DFT results

- monoclinic Cu₂GaAlSe₄ (space group Pc): DFT (r2SCAN) bulk modulus 70 GPa
- tetragonal MgAl₂SiAs₄ (space group I4̄): G0W0 with spin-orbit coupling computed band gap 2.1 eV
- rhombohedral Sn₂GeAs₂ (space group R3̄m), compare: mixture: RPBE volume in RPBE 25.32 Å³ per atom, formation energy in RPBE 0.070 eV per atom
- ScAl5C4O (space group R3m): r²SCAN+rVV10 density 3.19 g/cm³, energy above competing phases 52 meV/atom, cohesive energy 5.97 eV/atom
- cubic Ti₃Pt₂CuO (space group Fd3̄m): DFT (r2SCAN) energy of formation -1.3 eV per atom
- NbGaSi (space group Cmcm): r²SCAN+D4 volume 15 Å³ per atom
- rhombohedral GeAsTe₃ (space group R3̄), temperature: 600, bands: hse06, carriers: holes, doping: 19: r²SCAN's bands fitted to HSE06's (with spin-orbit coupling) band gap of the bands used, in HSE06 with spin-orbit coupling 1.40 eV
- monoclinic YMg₅Al₉C₁₀(010) slab (space group Cm): DFT (r2SCAN) surface energy 2.3 J/m²
- PaOs2 (space group C2221), no spin: DFT (r2SCAN) volume 18 Å³ per atom
- monoclinic ZrO₂ (space group P2₁/c): first-order quasi-harmonic phonons in HSE06 (with r²SCAN's k-mesh correction) volume at 300 K with vibrations by HSE06 11.81 Å³ per atom, share of the positive part of the expansion at 300 K that modes with a negative Grüneisen parameter cancel, by HSE06 0.00 % [lab value: volume 11.88 Å³/atom (diffraction)]
- LiMoOCl2F3 (space group C2/m), (110) surface: r²SCAN+rVV10 surface energy 0.1 J/m²
- WMoS4 (space group Pmma): r²SCAN+rVV10 computed band gap 1.0 eV [lab value: WMoS4 (alloy, P63/mmc): band gap 1.4 eV (photoluminescence at ambient conditions)]
- rhombohedral Ti₄VMo₃C₈ (space group R3̄m): DFT (PBEsol) net moment 0.0 μB per atom
- orthorhombic GaAl₄As₅ (space group Cmc2₁), temperature: 300: Boltzmann equation in r²SCAN+rVV10 mean lattice thermal conductivity in r2SCAN with dispersion forces at 300 K 38.7 W/(m K), lattice thermal conductivity in its worst direction at 300 K by the Boltzmann equation in r2SCAN 33.26 W/(m K), ratio of the best direction's lattice thermal conductivity to the worst's at 300 K by the Boltzmann equation in r2SCAN 1.28, mean width of the phonons, as a share of their frequency, at 300 K by the Boltzmann equation in r2SCAN 0.32 %, share of the lattice thermal conductivity that is tunnelling between modes at 300 K by the Boltzmann equation in r2SCAN 0.61 %
- tetragonal ZnGa₂SnN₄ (space group I4̄2m): hybrid DFT (HSE06) (remark: with spin-orbit coupling) energy above competing phases 41 meV/atom
- HfMoC2 (space group P4/mmm): DFT (r2SCAN) bulk modulus 291 GPa
- monoclinic Cu₂₁OTe₁₆ (space group Pm): DFT (r2SCAN) energy of formation -0.1 eV per atom
- cubic Cs₂SnH₆(551) slab (space group Fm3̄m): DFT (r2SCAN) surface energy 0.1 J/m²
- monoclinic Ag₂NbMo₂Te₆ (space group C2/m), gap: HSE06, wavelength: 340, period: 92, width: 28, height: 140: r²SCAN+rVV10, with independent particles film's refractive index n at 340 nm 3.50, film's extinction coefficient k at 340 nm 2.33
- rhombohedral Ca₂MgPd₃(123̄2) slab (space group R3̄m): DFT (r2SCAN) surface energy 1.0 J/m²
- ThZr2GeO8 (space group Cm): DFT (r2SCAN) electronic permittivity 4.54, lowest optical vibration at Γ 95 cm⁻¹, highest vibration at Γ, with the longitudinal shift 789 cm⁻¹, mean frequency of the polar vibrations 136 cm⁻¹
- W5MoTe12 (space group P-62m): hybrid DFT (HSE06) density 8.65 g/cm³, energy above competing phases 26 meV/atom
- tetragonal BaGa₄ (space group I4/mmm), spin-orbit: if heavy: DFT (r2SCAN) phonon-limited resistivity at 300 K along the best direction 17.73 μΩ cm, ratio of the highest to the lowest resistivity by direction 2.15, phonon-limited resistivity at 77 K by Ziman's formula in r2SCAN, with any correction for spin-orbit coupling 3.98 μΩ cm, rise of the phonon-limited resistivity with temperature at 300 K in r2SCAN, with any correction for spin-orbit coupling 0.351 % per K, Drude lifetime of the electrons at 300 K in r2SCAN, with any correction for spin-orbit coupling 10.0 fs, plasma energy in r2SCAN, with any correction for spin-orbit coupling 4.76 eV
- triclinic Li₂W₄O₈I₃Br₇ (space group P1̄), temperature: 300: Boltzmann equation in r²SCAN+rVV10 mean lattice thermal conductivity at 300 K by the Boltzmann equation in r2SCAN 2.21 W/(m K), mean width of the phonons, as a share of their frequency, at 300 K by the Boltzmann equation in r2SCAN 7.30 %, share of the lattice thermal conductivity that is tunnelling between modes at 300 K by the Boltzmann equation in r2SCAN 17.00 %
- La2YTa3O12 (space group C2/c): a learned potential, harmonic, on a structure that the potential relaxed and DFT didn't lowest optical phonon at Γ (negative if imaginary) by a learned potential 83 cm⁻¹, highest phonon at Γ without the LO shift by a learned potential 816 cm⁻¹, lowest phonon among the waves that double the cell (negative if imaginary) by a learned potential 45 cm⁻¹, most imaginary phonon (negative, or 0 if there is none) by a learned potential 0 cm⁻¹, top of the phonon spectrum by a learned potential 855 cm⁻¹, mean phonon frequency by a learned potential 358 cm⁻¹
- trigonal LiAlP₂S₆ (space group P3̄1c): HSE06+D3 computed band gap 3.5 eV
- Lu4HfGe2O12 (space group Pmmn): Boltzmann equation in r²SCAN share of the lattice thermal conductivity that is tunnelling between modes at 300 K by the Boltzmann equation in r2SCAN 3.92 %, ratio of the best direction's lattice thermal conductivity to the worst's at 300 K by the Boltzmann equation in r2SCAN 1.19, lattice thermal conductivity in its worst direction at 300 K by the Boltzmann equation in r2SCAN 11.85 W/(m K), mean width of the phonons, as a share of their frequency, at 300 K by the Boltzmann equation in r2SCAN 1.31 %, mean lattice thermal conductivity in r2SCAN at 300 K 12.8 W/(m K)
- hexagonal Y₃Zn₂Al₂Si₄ (space group P6₃/mmc): DFT (r2SCAN) density 4.33 g/cm³, energy above competing phases 0 meV/atom, cohesive energy 4.34 eV/atom, states at Fermi level 0.31 per eV per atom
- tetragonal ZnCrTeO₆ (space group P4₂nm): r²SCAN+U computed least direct gap 0.48 eV
- orthorhombic PtZrO₄ (space group Cmmm): hybrid DFT (HSE06) computed least direct gap 2.07 eV
- monoclinic LiW₂O₄Br₅ (space group Cc), without spin polarization: r²SCAN+rVV10 volume 23 Å³ per atom
- monoclinic RbKBaYSe₃I (space group P2₁/m): r²SCAN with the gap of HSE06, with independent particles film's extinction coefficient k at 193 nm 1.17, film's refractive index n at 193 nm 2.21